First-principles data

When 1T-hafnium disulfide is calculated with r²SCAN+rVV10, the enthalpy of formation is -1.88 eV atom⁻¹. When InGaAlP3 (No. 44) is calculated with SevenNet-l3i5 (machine-learned potential), the enthalpy of formation is -0.42 eV atom⁻¹. We ran optB88-vdW on Ta3Nb5 (No. 47) and found that its enthalpy of formation is 0.00 eV atom⁻¹. When CaF2 (fluorite, Fm-3m) is measured, the formation enthalpy is -1228 kJ/mol, or -4.2425 eV/atom (298.15 K). We ran r²SCAN on calcium fluoride (CaF2) (No. 26) and found that its enthalpy of formation is -4.06 eV atom⁻¹. We ran PBE on Hf5CN4 (No. 87) and found that its enthalpy of formation is -1.65 eV atom⁻¹. When InAl4GaN6 (No. 8) is calculated with MACE-MPA-0 (machine-learned potential), the enthalpy of formation is -1.03 eV atom⁻¹. When In3Ga2PAs4 (No. 160) is calculated with PET-OMat-S (machine-learned potential), the enthalpy of formation is -0.25 eV atom⁻¹. We ran PBEsol on VNbC2 (No. 12) and found that its enthalpy of formation is -0.54 eV atom⁻¹. We ran PBEsol on a free-standing 2D crystal of In5GaSe6 and found that its enthalpy of formation is -0.48 eV atom⁻¹. We ran MACE-MPA-0 (machine-learned potential) on NbMoCo4 (F-43m) and found that its enthalpy of formation is -0.06 eV atom⁻¹. When Sr2HfZrS6 (I4/m) is calculated with BLYP (remark: doubtful: it includes the strain energy of another functional's geometry), the enthalpy of formation is -1.78 eV atom⁻¹. When SiGe3P4Br4 (No. 5) is calculated with rev-vdW-DF2, the enthalpy of formation is -0.03 eV atom⁻¹. When HInO2 (No. 31) is calculated with LDA (remark: doubtful: it includes the strain energy of another functional's geometry), the enthalpy of formation is -1.73 eV atom⁻¹. We ran LDA on Na2TaNbO6 (No. 146) (remark: doubtful: it includes the strain energy of another functional's geometry) and found that its enthalpy of formation is -2.85 eV atom⁻¹. We ran MACE-MPA-0 (machine-learned potential) on Ta2Se8I (I422) and found that its enthalpy of formation is -0.58 eV atom⁻¹. We ran PBE on Ga6PN5 (No. 157) and found that its enthalpy of formation is -0.34 eV atom⁻¹. When ZrMoSi (Fmmm) is calculated with PBE, the enthalpy of formation is -0.52 eV atom⁻¹. When Al2PAs (Pm) is calculated with PET-OMAD-S (machine-learned potential), the enthalpy of formation is -0.49 eV atom⁻¹. Measurements on GaP (F-43m) find a formation enthalpy of -24.9 kcal/mol (sphalerite, 298 K, from cell with black phosphorus, emf). We ran LAK on zinc-blende GaP (F-43m) (remark: doubtful: it includes the strain energy of another functional's geometry) and found that its enthalpy of formation is -0.58 eV atom⁻¹. Experimentally, PtGe (Pnma) has a formation enthalpy of -91 kJ/mol (by direct synthesis calorimetry). We ran r²SCAN on orthorhombic platinum monogermanide and found that its enthalpy of formation is -0.48 eV atom⁻¹. When ScAlN2 (No. 59) is calculated with PET-OMat-S+D3(BJ) (machine-learned potential), the enthalpy of formation is -1.70 eV atom⁻¹. When Cs2ZrI6 (Fm-3m) is calculated with PBEsol, the enthalpy of formation is -1.49 eV atom⁻¹. We ran LDA on CoAg (No. 166) (remark: doubtful: it includes the strain energy of another functional's geometry) and found that its enthalpy of formation is 0.56 eV atom⁻¹. We ran PET-OMat-S (machine-learned potential) on SiSeS (No. 24) and found that its enthalpy of formation is -0.52 eV atom⁻¹.